[HSE06 hybrid DFT] InNaSe2 in R-3m: theoretical band gap = 1.90 eV
[PBE0@PBE] fluorite-type SrCl2 in Fm-3m, at 0.5 GPa: theoretical band gap = 7.51 eV; vs lab value: SrCl2 (Fm-3m) at ambient pressure: band gap = 7.5 eV (Cl K and L2)
[r2SCAN meta-GGA] cubic boron monoarsenide in F-43m: theoretical band gap = 1.38 eV; vs lab value: band gap = 1.81 eV (cubic)
[PBE+D3] B2NP in Amm2: theoretical band gap = 0.37 eV